## orthorhombic cadmium diphosphide, -2.4% biaxial strain in the (001) plane
HSE06 results
calculated smallest direct gap: 2.314 eV
energy relative to the unstrained cell: 9.286 meV/atom
mean in-plane stress, positive in tension: -2.685 GPa
expt.: unstrained CdP2 (P43212): band gap = 2.02 eV (single crystal, 293 K)

## B2NP (P-4m2), +2.4% biaxial strain in the (110) plane, other dimensions held
HSEsol results
calculated smallest direct gap: 2.115 eV

## YAlPAs (Cc)
r2SCAN50 results
remark: doubtful
calculated smallest direct gap: 2.391 eV

## NaZnSeH (R-3m), +1.5% biaxial strain in the (11-20) plane, other dimensions held
M06-SX results
calculated smallest direct gap: 3.573 eV

## tin hafnium oxide SnHfO3 (R3m), -3% biaxial strain in the (0001) plane
HSE06 results
calculated smallest direct gap: 3.738 eV

## K3NaMoWO8 (P3m1)
LDA results
calculated smallest direct gap: 4.685 eV

## Al3PAsSb (P3m1)
B3PW91 results
calculated smallest direct gap: 1.791 eV

## KGaSe2 (I-42d)
B1WC results
calculated smallest direct gap: 2.785 eV

## SnSSe (P21/m)
HSE06 results
calculated smallest direct gap: 1.706 eV

## CdHgTe2 (Pmm2)
HSE06 results
calculated smallest direct gap: 0.652 eV

## Ag4Zn2Si2Se3S5 (P1), +4.5% uniaxial strain along [100], other dimensions held
HSE06 results
calculated smallest direct gap: 2.431 eV

## chalcopyrite silver gallium sulfide (I-42d)
HSE06 results
calculated smallest direct gap: 2.271 eV
expt.: band gap = 2.73 eV

## Pb3CdS2Se2 (R-3m)
HISS+SOC results
calculated smallest direct gap: 0.790 eV

## BeZnSnPbP4 (I-4), on the lattice of BeZnSnPbAs4
r2SCAN results
calculated smallest direct gap: 0.379 eV

## double perovskite strontium aluminum niobate, -0.5% biaxial strain in the (110) plane
HSE06 results
calculated smallest direct gap: 4.503 eV

## lanthanum aluminum tantalum oxide LaAlTa2O8 (P2/m)
r2SCAN results
calculated smallest direct gap: 2.986 eV